Within HSE06, NbRh (P2/m, No. 10) (pressure: 9 GPa) is found to have an atomic volume of 14.9 Å^3/atom. When NbRh (P4/mmm) at ambient pressure is measured, the volume is 15.38 Å³/atom (diffraction).

SnGe2Pb5 (R3m) was studied in MS2, where its atomic volume equals 35.2 Å^3/atom.

CaTiB₄ (P6/mmm, No. 191) was studied in r2SCAN+rVV10, where its atomic volume equals 10.1 Å^3/atom.

Ge₄S₂SeTe (Cm, No. 8) was studied in PBEsol, where its atomic volume equals 21.8 Å^3/atom.

Within PBEsol, lutetium orthoarsenate (LuAsO₄) (P4/nbm, No. 125) is found to have an atomic volume of 11.0 Å^3/atom. In the lab, LuAsO4 (I41/amd) shows a volume of 12.53 Å³/atom (diffraction).

Within PET-OMAD-S+D3(BJ) (machine-learned potential), normal spinel magnesium orthostannate is found to have an atomic volume of 11.1 Å^3/atom.

Within PET-OMAD-S (machine-learned potential), SrAu₃Ga₂ (P6/mmm, No. 191) is found to have an atomic volume of 20.0 Å^3/atom.

Within PET-OMAD-S (machine-learned potential), MgHg₂ZnS₄ (I4̄2m, No. 121) is found to have an atomic volume of 22.9 Å^3/atom.

Within PBEsol, ZnCd5S4Se2 (Cm) is found to have an atomic volume of 24.8 Å^3/atom.

Within LDA, V2Sn (I4/mmm) is found to have an atomic volume of 15.0 Å^3/atom.

InAlPAs (P3m1, No. 156) (-4.5% strain applied along the [11̄00] axis) was studied in PET-OMat-S (machine-learned potential), where its atomic volume equals 24.4 Å^3/atom.

Within HSE06, Ba₃Ti₂S₇ (I4/mmm, No. 139) is found to have an atomic volume of 24.0 Å^3/atom.

Within MACE-MPA-0 (machine-learned potential), Ti3C (Immm) is found to have an atomic volume of 14.2 Å^3/atom.

Within r2SCAN, lanthanum yttriate (LaYO₃) (P2₁/m, No. 11) is found to have an atomic volume of 18.7 Å^3/atom.

RhSi₂ (I4/mcm, No. 140) was studied in r2SCAN, where its atomic volume equals 14.0 Å^3/atom.

Within MACE-MPA-0 (machine-learned potential), MgH₂CdO₂Cl₂ (P3m1, No. 156) is found to have an atomic volume of 14.7 Å^3/atom.

Within r2SCAN, AuZrPO₅ (C2/c, No. 15) is found to have an atomic volume of 13.9 Å^3/atom.

BiSO₃F (P2₁/m, No. 11) was studied in HSE06, where its atomic volume equals 17.7 Å^3/atom.

Within SCAN+rVV10, SrNiCuZn (R3m, No. 160) is found to have an atomic volume of 19.4 Å^3/atom.

NbIrCo (P6₃/mmc, No. 194) (+1.2% strain applied along the [112̄0] axis) was studied in r2SCAN, where its atomic volume equals 13.9 Å^3/atom.

Within LDA, K₂AlGaSe₄ (I4̄, No. 82) is found to have an atomic volume of 26.9 Å^3/atom.

YTiRuAg (P4mm) was studied in r2SCAN+SOC, where its atomic volume equals 18.6 Å^3/atom.

AuAg₄ (I4/m, No. 87) was studied in HSE06, where its atomic volume equals 17.7 Å^3/atom.

Within r2SCAN+D3(BJ)-ATM, BaBi₂B₂O₇ (R32, No. 155) is found to have an atomic volume of 14.4 Å^3/atom.

Within r2SCAN+D3(BJ), CsK₂RbAu₂P₂ (Pm, No. 6) is found to have an atomic volume of 29.9 Å^3/atom.

Within Tersoff (force field), GeSi₃ (Cc, No. 9) (+1.5% strain applied along the [100] axis) is found to have an atomic volume of 19.1 Å^3/atom.

Within vdW-DF3-opt2, rhombohedral barium metatitanate (+1.5% strain applied along the [112̄0] axis) is found to have an atomic volume of 13.1 Å^3/atom. Experimentally, unstrained BaTiO3 (R3m) has a volume of 12.83 Å³/atom (diffraction).

Within SG4, Y₄HfZrZn₆ (C2/m, No. 12) is found to have an atomic volume of 20.3 Å^3/atom.

HgAl4As4S (R3m) was studied in MACE-MPA-0 (machine-learned potential), where its atomic volume equals 24.0 Å^3/atom.

CdBe₄S₂Se₃ (Imm2, No. 44) was studied in PET-MAD-S 1.6 (machine-learned potential), where its atomic volume equals 17.9 Å^3/atom.

Mg3TaNb2Pt6 (Cmmm) was studied in r2SCAN, where its atomic volume equals 15.8 Å^3/atom.

Within BEEF-vdW, Ba2NiGe (R3m) is found to have an atomic volume of 37.1 Å^3/atom.